Computed values

mTASK run on WNb2S6 in P-6m2, at 0.5 GPa finished: average DOS within approximately ±0.2 eV of the Fermi level = 0.539 states/eV per atom
r2SCAN run on Cs2ZnCl3F2 in Amm2 finished: longest center-to-vertex distance in the Zn coordination polyhedron = 2.392 Å
PBEsol run on Li2PbF6 in R3 finished: CBM effective mass = 1.05 mₑ
HSE06 run on ZrS in P4/nmm finished: calculated band gap = 0.00 eV [measured: ZrS (NaCl type, Fm-3m): band gap 0 eV (a metal, no gap)]
PBEsol run on Li2InBiBr6 in R-3 finished: bulk modulus B_0 = 15 GPa
r2SCAN run on YIr2GeP in I4mm finished: average DOS within approximately ±0.2 eV of the Fermi level = 0.332 states/eV per atom
SCAN run on antifluorite Rb2O in Fm-3m, at 1.5 GPa finished: cell volume per atom = 24.3 Å^3/atom [measured: Rb2O (Fm-3m) at ambient pressure: volume 25.52 Å³/atom (diffraction)]
PBEsol run on Nb2SiC in P63/mmc finished: cell volume per atom = 13.6 Å^3/atom
HSE06+D3 run on C6H7N3OS in P2_1/c, at 1 GPa finished: unit-cell parameter a = 11.05 Å, lattice parameter b = 5.379 Å, c lattice constant = 11.99 Å, density ρ = 1.593 g/cm³, mean nearest-neighbour distance = 1.144 Å, shortest center-to-vertex distance in the O coordination polyhedron = 1.251 Å
PBEsol run on TmAgSe2 in P-421m finished: total magnetic moment per atom = 0.47 μB/atom
MACE-MPA-0 (machine-learned potential) run on NpCl3 in P6_3/m, ε_[0001] = +1%, uniaxial finished: cell volume per atom = 26.0 Å^3/atom [measured: unstrained NpCl3 (P63/m): volume 25.36 Å³/atom (diffraction)]
PBEsol+D3(BJ) run on Al3PAsSb in P3m1 finished: cell volume per atom = 23.4 Å^3/atom
r2SCAN run on Pt2RhCo4Ni in P4/mmm finished: average DOS within approximately ±0.2 eV of the Fermi level = 0.837 states/eV per atom, spin polarization P close to the Fermi level = -61.84 %, polycrystalline shear modulus in the Voigt-Reuss-Hill approximation = 97.99 GPa, Young's modulus (Voigt–Reuss–Hill average) = 254.9 GPa, elastic stiffness coefficient c11 = 288.2 GPa, elastic stiffness coefficient c12 = 189.5 GPa
PBEsol run on TaHf6 in I4/mmm finished: elastic stiffness coefficient c44 = 70.27 GPa, Poisson's ratio ν_H in the Hill approximation = 0.350, longitudinal wave velocity of the polycrystalline aggregate = 3.450 km/s, transverse sound velocity v_t of the polycrystalline aggregate = 1.657 km/s, elastic Debye temperature θ_D = 200.9 K
PBEsol+D3(BJ) run on C4H6 in C2/m (remark: doubtful: it includes the strain energy of another functional's geometry) finished: enthalpy of formation = 0.07 eV/atom
r2SCAN run on Zr2FeIn3 in P6_3/mmc (remark: not the ground state) finished: total magnetic moment per atom = 0.70 μB/atom
r2SCAN+D3(BJ) run on InAu2Sb3 in Imm2 finished: average DOS within approximately ±0.2 eV of the Fermi level = 0.430 states/eV per atom
PBEsol run on ordered KAlSe1.5S0.5 in Pm finished: avg. NN distance at the K site (12 neighbors) = 3.719 Å
PBEsol run on ScTa2Sn4 in I4/mmm finished: min. optical phonon freq. at Γ (imag. as negative) = -30.26 cm^-1
PBEsol+DMFT run on Rh2Ni3 in Immm finished: calculated band gap = 0.00 eV
HSE06 run on scheelite-type ZrSiO4, -0.75% biaxial strain parallel to (110) finished: c lattice constant = 10.41 Å, density ρ = 5.237 g/cm³, mean nearest-neighbour distance = 1.727 Å, shortest center-to-vertex distance in the O coordination polyhedron = 1.644 Å, longest center-to-vertex distance in the O coordination polyhedron = 1.648 Å, out-of-plane strain normal to (110) = 0.561 % [measured: ZrSiO4 (scheelite-type, I41/a): a = 4.73, c = 10.48 Å (high-pressure phase); unstrained ZrSiO4 (reidite, scheelite type, I41/a): density 5.16 g/cm³]
PET-OMAD-S (machine-learned potential) run on Ba2NiPtS6 in P3m1 finished: min. optical phonon freq. at Γ (imag. as negative) = 28.98 cm^-1
DD-RSH-CAM run on C4H2N4S4 in C2/c finished: calculated band gap = 6.13 eV
LDA run on chalcopyrite ZnSnP2 in I-42d, +3% (110) biaxial strain, out-of-plane dimension fixed finished: calculated band gap = 0.24 eV [measured: unstrained ZnSnP2 (I-42d): band gap 1.66 eV (298 K, direct)]